Calculations on CdZnS2 [No. 156] (+4.5% biaxial strain in the (0001) plane) with HSE06@PBE yield a theoretical minimum direct band gap of 2.122 eV.
With BLYP, we obtain for Pb4C3Ge [Amm2] (-1% biaxial strain in the (010) plane) a mean atomic volume of 24.4 Å³/atom.
With MACE-MPA-0 (machine-learned potential), we obtain for W3GeSi5 [No. 44] a mean atomic volume of 13.8 Å³/atom.
With rev-vdW-DF2, we obtain for an atomically thin sheet of PdNb2S6 (-2% biaxial strain in its plane) a theoretical energy band gap of 0.00 eV.
With PBEsol, we obtain for La2FeAlO6 [No. 225] (at 2.5 GPa) (remark: doubtful) a mean atomic volume of 10.6 Å³/atom.
With GW (G₀W₀@PBEsol), we obtain for zincblende AlP [No. 216] (+0.75% biaxial strain in the (001) plane) a theoretical energy band gap of 2.22 eV. Experiment gives unstrained AlP (sphalerite, F-43m) a band gap of 2.5 eV (298 K).
With PBE+D3, we obtain for InGa2Al3N6 [No. 8] (+1.2% biaxial strain in the (010) plane) an average electron effective mass of 0.22 mₑ.
Calculations on CoGe [No. 216] with PBEsol yield a mean atomic volume of 17.6 Å³/atom.
With PBE0@PBE, we obtain for CsSrBr3 [No. 1] a theoretical energy band gap of 6.05 eV.
With r2SCAN, we obtain for TaVC2 [No. 156] (remark: doubtful) a mean atomic volume of 12.5 Å³/atom.
Calculations on CsNC [No. 38] with MACE-MPA-0 (machine-learned potential) yield a mean atomic volume of 26.8 Å³/atom.
Calculations on chalcostibite-type CuSbSe2 (-2.4% biaxial strain in the (010) plane) with PBEsol0 yield a theoretical energy band gap of 1.81 eV. When CuSbSe2 (Pnma) is measured, the optical gap is 1.04 eV (taken as an indirect gap, at an unstated temperature, by diffuse reflectance, on a powder).